Calculated properties

Formula & Space group & System & Functional & Result & measured \\
\hline
K$_{2}$Pt$_{4}$Se$_{3}$S$_{3}$ & Cm, No. 8 & - & PBE & cell parameter a 12.73 Å; lattice parameter b 7.340 Å; unit cell dimension c 7.766 Å; calculated density 6.519 g/cm³; average nearest-neighbor distance 2.549 Å; conventional unit cell angle β 123.2 degrees & - \\
InAlSb2 & R3m & - & PBEsol & cell parameter a 4.485 Å; unit cell dimension c 21.96 Å; calculated density 5.018 g/cm³; average nearest-neighbor distance 2.706 Å; minimum interatomic distance 2.664 Å & - \\
In$_{4}$P$_{2}$AsSb & Cm, No. 8 & - & PBEsol & cell parameter a 14.31 Å; lattice parameter b 4.306 Å; unit cell dimension c 7.457 Å; calculated density 5.270 g/cm³; average nearest-neighbor distance 2.592 Å; conventional unit cell angle β 100.0 degrees & - \\
LaAl$_{2}$Ge$_{2}$ & P$\bar{3}$m1, No. 164 & - & PBE & cell parameter a 4.347 Å; unit cell dimension c 7.001 Å; calculated density 4.901 g/cm³; average nearest-neighbor distance 2.696 Å; minimum interatomic distance 2.584 Å & a = 4.297, c = 7.013 Å (powder, X-ray diffraction) \\
ZrMoN$_{2}$ & P$\bar{6}$m2, No. 187 & - & PBE & cell parameter a 3.658 Å; unit cell dimension c 4.462 Å & - \\
NaSi & C2/c & Sb substituting for Si (site 1 of 2), 1 in 16 & PBEsol & cell parameter a 12.06 Å; lattice parameter b 6.368 Å; unit cell dimension c 11.03 Å; mean dopant-site bond length (CN = 3) 2.711 Å; lattice volume change on a per-atom basis 2.299 % & - \\
HfSiTe4 & Cmc21 & - & PBE & cell parameter a 3.989 Å; lattice parameter b 16.88 Å; unit cell dimension c 10.93 Å; calculated density 6.469 g/cm³; average nearest-neighbor distance 2.705 Å; minimum interatomic distance 2.636 Å & - \\
KBr & R-3m & S substituting for Br, under -2.4% of biaxial strain in the (111) plane, 1 in 16 & PBE & cell parameter a 4.611 Å; unit cell dimension c 11.87 Å; mean dopant-site bond length (CN = 6) 3.290 Å; lattice volume change on a per-atom basis 0.005 % & - \\
La$_{2}$Al$_{3}$In & Pmm2, No. 25 & - & PBEsol & cell parameter a 3.808 Å; lattice parameter b 4.698 Å; unit cell dimension c 8.156 Å & - \\
AuCuIn$_{8}$ & C222, No. 21 & - & PBEsol & cell parameter a 6.192 Å; lattice parameter b 11.93 Å; unit cell dimension c 6.295 Å; calculated density 8.420 g/cm³; average nearest-neighbor distance 2.733 Å; minimum interatomic distance 2.714 Å & - \\
B1 sodium bromide & - & Se$_{\mathrm{Br}}$ defect, 1 of 16 replaced & PBE & cell parameter a 6.041 Å; mean dopant-site bond length (CN = 6) 3.036 Å; lattice volume change on a per-atom basis 0.279 % & - \\
RuIr & P$\bar{6}$m2, No. 187 & - & PBEsol & cell parameter a 2.707 Å; unit cell dimension c 4.319 Å; calculated density 17.77 g/cm³; average nearest-neighbor distance 2.666 Å; minimum interatomic distance 2.666 Å & - \\
Ga$_{2}$SeS & P3m1, No. 156 & I$_{\mathrm{Se}}$ defect (site 1 of 2), 1 of 8 replaced & PBE+D3(BJ) & cell parameter a 3.721 Å; unit cell dimension c 15.68 Å; mean dopant-site bond length (CN = 3) 2.824 Å; lattice volume change on a per-atom basis 1.813 % & - \\
AgIn & P-6m2 & Cu substituting for Ag, 1 in 18 & PBE & cell parameter a 3.304 Å; unit cell dimension c 4.554 Å; mean dopant-site bond length (CN = 12) 3.130 Å; lattice volume change on a per-atom basis 0.984 % & - \\
Y$_{3}$Sc$_{2}$In$_{3}$N$_{8}$ & Pm, No. 6 & Zr$_{\mathrm{Sc}}$ defect (site 2 of 2), 1 of 4 replaced & PBE & cell parameter a 6.461 Å; lattice parameter b 3.722 Å; unit cell dimension c 11.01 Å; mean dopant-site bond length (CN = 4) 2.135 Å; lattice volume change on a per-atom basis 0.759 % & - \\
RhGe & - & (100) film, about 9 Å thick & PBE & cell parameter a 3.345 Å; lattice parameter b 6.496 Å; average nearest-neighbor distance 2.469 Å; height difference Δz between the highest and lowest atoms 7.576 Å & - \\
Pt6GeSi2 & P-6 & - & r2SCAN & cell parameter a 6.534 Å; unit cell dimension c 3.619 Å; calculated density 16.13 g/cm³; average nearest-neighbor distance 2.458 Å; mean interatomic distance between silicon and its 9 nearest neighbouring atoms 2.544 Å & - \\
B27 iron monoboride & - & - & PBEsol & cell parameter a 5.354 Å; lattice parameter b 2.940 Å; unit cell dimension c 3.969 Å; calculated density 7.086 g/cm³; average nearest-neighbor distance 1.958 Å; minimum interatomic distance 1.791 Å & a = 5.501, b = 2.948, c = 4.06 Å (powder X-ray diffraction, on the paper's own axes), density = 6.75 g/cm³ \\
In$_{2}$Ga$_{2}$Se$_{3}$Te & P3m1, No. 156 & - & PBE+D3(BJ) & cell parameter a 3.966 Å; unit cell dimension c 16.40 Å & - \\
ZrNi$_{4}$Zn & F$\bar{4}$3m, No. 216 & Ti$_{\mathrm{Zr}}$ defect, 1 of 4 replaced & PBEsol & cell parameter a 6.653 Å; mean dopant-site bond length (CN = 16) 2.754 Å; lattice volume change on a per-atom basis -1.427 % & - \\
AlScGaN$_{3}$ & I4mm, No. 107 & Cd$_{\mathrm{Ga}}$ defect, 1 of 5 replaced & PBEsol & cell parameter a 3.061 Å; unit cell dimension c 12.82 Å; mean dopant-site bond length (CN = 6) 2.293 Å; lattice volume change on a per-atom basis 2.505 % & - \\
YPtBi & R3m & under -1.5% of biaxial strain in the (111) plane & PBEsol & cell parameter a 4.631 Å; unit cell dimension c 11.64 Å & - \\
CoCrCl6 & - & sheet & PBEsol & cell parameter a 5.797 Å; average nearest-neighbor distance 2.236 Å; height difference Δz between the highest and lowest atoms 2.568 Å; mean interatomic distance between cobalt and its 6 nearest neighbouring atoms 2.226 Å & - \\
Si$_{2}$CGe & P3m1, No. 156 & - & PBEsol & cell parameter a 3.421 Å; unit cell dimension c 5.923 Å & - \\
HfTa$_{2}$C$_{3}$ & Immm, No. 71 & B$_{\mathrm{C}}$ defect (site 1 of 2), -1.5% biaxial strain in the (001) plane (cubic {110}), 1 in 15 substituted & LDA & cell parameter a 3.104 Å; lattice parameter b 4.395 Å; unit cell dimension c 9.578 Å; mean dopant-site bond length (CN = 6) 2.238 Å; lattice volume change on a per-atom basis 0.293 % & - \\
indium monotelluride & - & Zn$_{\mathrm{In}}$ defect in a sheet, 1 of 18 replaced & PBEsol & cell parameter a 4.296 Å; height difference Δz between the highest and lowest atoms 5.589 Å; mean dopant-site bond length (CN = 4) 2.631 Å; change in the in-plane area per atom 0.300 % & - \\
Ga$_{4}$AlAs$_{5}$ & I$\bar{4}$, No. 82 & - & PBEsol & cell parameter a 8.996 Å; unit cell dimension c 5.689 Å; calculated density 4.909 g/cm³; average nearest-neighbor distance 2.462 Å; minimum interatomic distance 2.459 Å & - \\
Ti$_{3}$PdSi$_{4}$ & Pm, No. 6 & Bi$_{\mathrm{Si}}$ defect (site 4 of 4), doped with 6.25% bismuth & r2SCAN & cell parameter a 5.063 Å; lattice parameter b 3.658 Å; unit cell dimension c 6.707 Å; mean dopant-site bond length (CN = 9) 2.854 Å; lattice volume change on a per-atom basis 4.315 % & - \\
WMoSi$_{4}$ & P$\bar{1}$, No. 2 & - & PBEsol & cell parameter a 3.199 Å; lattice parameter b 4.517 Å; unit cell dimension c 6.393 Å; calculated density 8.138 g/cm³; average nearest-neighbor distance 2.591 Å; mean interatomic distance between molybdenum and its 10 nearest neighbouring atoms 2.606 Å & - \\
Ba$_{3}$CaH$_{8}$ & Pm$\bar{3}$m, No. 221 & - & PBE & cell parameter a 6.118 Å & - \\
W$_{3}$S$_{5}$Te & - & freestanding sheet & PBEsol & cell parameter a 3.205 Å; lattice parameter b 16.55 Å; height difference Δz between the highest and lowest atoms 3.563 Å & - \\
delafossite copper indium oxide & - & - & PBEsol & cell parameter a 3.298 Å; unit cell dimension c 17.27 Å; calculated density 6.442 g/cm³; average nearest-neighbor distance 1.911 Å; minimum interatomic distance 1.823 Å & a = 3.292, c = 17.388 Å (delafossite) \\